{"formula": "Fe4Ni5Pt3", "sg": "Pmmm", "xc": "r2SCAN meta-GGA", "volume [Å3/atom]": 12.4}
{"formula": "orthorhombic KCuO", "sg": "Cmcm, #63", "xc": "HSE06 hybrid DFT", "volume [Å3/atom]": 22.0, "measured": "KCuO (I-4m2): volume 19.82 Å³/atom (diffraction)"}
{"formula": "monoclinic Hf7SnO15", "sg": "P21, #4", "xc": "r2SCAN meta-GGA", "volume [Å3/atom]": 12.1}
{"formula": "NiAlP", "sg": "F-43m", "xc": "r2SCAN meta-GGA", "volume [Å3/atom]": 13.3}
{"formula": "tetragonal CsIr2Si2", "sg": "I4/mmm, #139", "case": "no spin", "xc": "r²SCAN+rVV10", "volume [Å3/atom]": 23.7}
{"formula": "Rb2ZnSnO4", "sg": "Pca21", "xc": "r2SCAN meta-GGA", "volume [Å3/atom]": 17.9}
{"formula": "tungstenite (tungsten disulphide)", "sg": "P63/mmc, #194", "xc": "r²SCAN+D4", "volume [Å3/atom]": 18.2, "measured": "volume 17.68 Å³/atom (diffraction)"}
{"formula": "tetragonal LiMnFeO4", "sg": "P4122, #91", "xc": "r²SCAN+U", "volume [Å3/atom]": 10.1}
{"formula": "monoclinic RuTaO5", "sg": "P2/c, #13", "xc": "r2SCAN meta-GGA", "volume [Å3/atom]": 11.3}
{"formula": "monoclinic Ba5LaTh25P32", "sg": "P2/m, #10", "xc": "r2SCAN meta-GGA", "volume [Å3/atom]": 27.4}
{"formula": "monoclinic Li3Mn3O8", "sg": "C2/c, #15", "xc": "r2SCAN meta-GGA", "volume [Å3/atom]": 9.5}
{"formula": "cubic Na4Si3B3O12Br", "sg": "P-43n, #218", "xc": "r²SCAN+rVV10", "volume [Å3/atom]": 12.6}
{"formula": "rhombohedral BeGaAlO4", "sg": "R-3, #148", "xc": "r2SCAN meta-GGA", "volume [Å3/atom]": 10.7}
{"formula": "Y2Cd2(OH)6Cl3F", "sg": "P21/m", "xc": "HSE06+D3", "volume [Å3/atom]": 12.5}
{"formula": "tetragonal HfGe2O6", "sg": "P42/mnm, #136", "xc": "r2SCAN meta-GGA", "volume [Å3/atom]": 10.4}
{"formula": "ScO", "sg": "Fm-3m", "xc": "r²SCAN+rVV10", "volume [Å3/atom]": 10.9}
{"formula": "triclinic W3TeF16", "sg": "P-1, #2", "case": "no spin", "xc": "r²SCAN+rVV10", "volume [Å3/atom]": 15.4}
{"formula": "cubic zirconium oxysulfide", "xc": "r2SCAN meta-GGA", "volume [Å3/atom]": 15.6, "measured": "volume 15.40 Å³/atom (diffraction)"}
{"formula": "rhombohedral AgGa3V2O10", "sg": "R-3m, #166", "xc": "r²SCAN+rVV10", "volume [Å3/atom]": 12.0}
{"formula": "wurtzite aluminum antimonide", "xc": "r²SCAN+rVV10", "volume [Å3/atom]": 29.2, "measured": "AlSb (F-43m): volume 28.86 Å³/atom (diffraction)"}
{"formula": "tetragonal CaNdNi4P4", "sg": "P4/mmm, #123", "xc": "r2SCAN meta-GGA", "volume [Å3/atom]": 14.4}
{"formula": "orthorhombic rubidium chromate", "sg": "Pnma, #62", "xc": "r²SCAN+U", "volume [Å3/atom]": 18.5, "measured": "volume 18.61 Å³/atom (diffraction)"}
{"formula": "tetragonal Tm3Ru2", "sg": "I4/mmm, #139", "xc": "r2SCAN meta-GGA", "volume [Å3/atom]": 21.2}
{"formula": "PrH2", "sg": "Fm-3m", "case": "no spin", "xc": "r²SCAN+rVV10", "volume [Å3/atom]": 14.2, "measured": "PrH2 (Fm-3m): volume 13.99 Å³/atom (diffraction)"}
{"formula": "orthorhombic CsThCuPo3", "sg": "Cmcm, #63", "xc": "r²SCAN+rVV10", "volume [Å3/atom]": 38.0}
{"formula": "rhombohedral Pd4Sn", "sg": "R-3m, #166", "xc": "r2SCAN meta-GGA", "volume [Å3/atom]": 15.8}
{"formula": "orthorhombic Cu2MgSiO4", "sg": "Pmn21, #31", "xc": "r2SCAN meta-GGA", "volume [Å3/atom]": 11.2}
{"formula": "cubic MgCu3", "sg": "Pm-3m, #221", "xc": "r2SCAN meta-GGA", "volume [Å3/atom]": 12.9}
{"formula": "monoclinic Ca5Si2O8(O2)", "sg": "P21/c, #14", "xc": "HSE06 hybrid DFT", "volume [Å3/atom]": 13.8}
{"formula": "LaScSi2B2O10", "sg": "Pc", "xc": "HSE06 hybrid DFT", "volume [Å3/atom]": 10.6}
{"formula": "monoclinic MnTeO5", "sg": "P21/c, #14", "xc": "r²SCAN+U", "volume [Å3/atom]": 10.4}
{"formula": "Cs4Na3CaSbTe3", "sg": "P21/m", "xc": "r²SCAN+rVV10", "volume [Å3/atom]": 40.3}